Computed values

| Crystal | Symmetry | System | Theory | Remark | Result | measured |
|---|---|---|---|---|---|---|
| CdO5Zn4 | I-4 | (100)-oriented surface, 7.3 Å thin film | HSE06 | - | electron affinity (EA) 4.53 eV | - |
| ScRhAs | Pnma | (001) surface, 11.2 Å film | PBEsol | - | D(E) averaged from about 0.2 eV below to about 0.2 eV above EF 0.778 states/eV per atom | - |
| Ge2MoSi2W | P4/mmm | (110)-oriented surface, 9.2 Å thin film | r2SCAN | - | D(E) averaged from about 0.2 eV below to about 0.2 eV above EF 0.508 states/eV per atom | - |
| O3-NaTiS2 | R-3m | - | r2SCAN | - | lattice constant a 3.533 Å; lattice constant c 19.96 Å | a = 3.469, c = 20.58 Å (diffraction) |
| BaBr3Rb | Pmmn | calcium atom occupying a rubidium lattice site, on 1 of 6 sublattice sites | LDA | doubtful: it includes the strain energy of another functional's geometry | substitutional energy 1.02 eV | - |
| BaCdOSe | P63mc | neutral oxygen-site vacancy, 32-atom supercell, referenced to the pure elements | PBEsol | - | formation enthalpy 3.79 eV | - |
| Nb4W3 | Cm | (010)-oriented surface, 4.8 Å thin film | HSE06 | - | WF 3.57 eV | - |
| Br2CY2 | R-3m | arsenic atom occupying a carbon lattice site, on 1 of 7 sublattice sites | HSE12 | - | calculated largest spacing between adjacent energy levels near the Fermi level 1.692 eV; calculated E_LUMO − E_HOMO 0.000 eV | - |
| Ga4N2PAs | Cm | (010) surface, 8.8 Å film | MACE-MPA-0 (machine-learned potential) | - | γ_surf 0.30 J m⁻² | - |
| Cr3Ti2W | P4/mmm | - | PBEsol | - | bulk modulus K 188 GPa | - |
| FrScSe2 | P63/mmc | (11-20)-oriented surface, 10.0 Å thin film | HSE06 | - | VBM depth below vacuum 4.22 eV | - |
| Hf2S3Se3Zr | Cm | - | rev-vdW-DF2 | - | ΔHf -1.54 eV per atom | - |
| I6PdRb2 | I4/m | (101)-oriented surface, 19.0 Å thin film | HSE06 | - | average nearest-neighbor distance 2.931 Å; film thickness (nucleus to nucleus) 16.58 Å; minimum interatomic distance 2.678 Å | - |
| Co3Ni2Ag | P-6m2 | (11-20) surface, 7.6 Å film | r2SCAN | - | WF 4.25 eV | - |
| CuGa2Ni3Zr2 | P3m1 | tin atom occupying a gallium lattice site (next to 3 Cu and 3 Ni), on 1 of 8 sublattice sites | PBEsol | - | D(E) averaged from about 0.4 eV below to about 0.4 eV above EF 0.582 states/eV per atom | - |
| MnRuScSi2 | I-4m2 | (100)-oriented surface, 3.9 Å thin film | r2SCAN | - | average nearest-neighbor distance 2.445 Å; film thickness (nucleus to nucleus) 3.118 Å; minimum interatomic distance 2.313 Å | - |
| ZnMoF6 | R-3 | (11-20) surface, 10.4 Å film | PBEsol | - | γ_surf 0.48 J m⁻² | - |
| Ru5Ta2W | Fmm2 | - | PBEsol | - | ΔHf -0.12 eV per atom | - |
| cubic BaO3Zr | Pm-3m | - | PBEsol | - | bulk modulus K 163 GPa | - |
| Ag4In | R-3m | (10-11) surface, 7.7 Å film | PBEsol | - | WF 4.14 eV | - |
| AuHTe | P-1 | bismuth atom occupying a tellurium lattice site, on 1 of 12 sublattice sites | optB88-vdW | - | D(E) averaged from about 0.4 eV below to about 0.4 eV above EF 0.122 states/eV per atom | - |
| D022 Al3V | - | hafnium atom occupying a vanadium lattice site, on 1 of 9 sublattice sites | OFR2 | - | D(E) averaged from about 0.4 eV below to about 0.4 eV above EF 0.294 states/eV per atom | - |
| P2S3 | Pmn21 | sheet, 2 layers | OFR2 | - | VBM depth below vacuum 6.03 eV | - |
| Al2HfIr | Cmcm | (010)-oriented surface, 14.3 Å thin film | r2SCAN | - | D(E) averaged from about 0.2 eV below to about 0.2 eV above EF 0.330 states/eV per atom | - |
| Hf2Sb3Sn | P-4m2 | neutral antimony-site vacancy (8-fold site), 24-atom supercell, referenced to the pure elements | PET-MAD-S 1.6 (machine-learned potential) | - | formation enthalpy 0.59 eV | - |
| AgLiO2Sr | P-4m2 | - | PBEsol | - | ΔHf -1.61 eV per atom | - |
| Sc4TeSe5 | C2 | - | PBEsol | - | average volume per atom 24.4 Å³/atom | - |
| Ga4P3Sb | Amm2 | tellurium atom occupying an antimony lattice site, on 1 of 4 sublattice sites | HSE06 | - | calculated largest spacing between adjacent energy levels near the Fermi level 0.937 eV; calculated E_LUMO − E_HOMO 0.000 eV | - |
| TiTa3 | P4/mmm | neutral Ti vacancy, 32-atom cell | r2SCAN | - | mean radial shift ⟨Δr⟩ of the defect's first neighbours (negative if inward) -0.195 Å; maximum displacement of a host atom from its unrelaxed position 0.198 Å | - |
| FNdSe | P4/nmm | neutral neodymium-site vacancy, 24-atom supercell, referenced to the pure elements | PBEsol | - | formation enthalpy 7.99 eV | - |
| Ga8Ru3Y3 | C2/m | neutral gallium-on-ruthenium antisite (6-fold site), simulation box of 28 atoms | r2SCAN | - | mean radial shift ⟨Δr⟩ of the defect's first neighbours (negative if inward) 0.063 Å; maximum displacement of a host atom from its unrelaxed position 0.190 Å | - |
| Sc3Si5 | P1 | neutral silicon-site vacancy (8-fold site), simulation box of 32 atoms | PBEsol | - | D(E) averaged from about 0.4 eV below to about 0.4 eV above EF 0.375 states/eV per atom | - |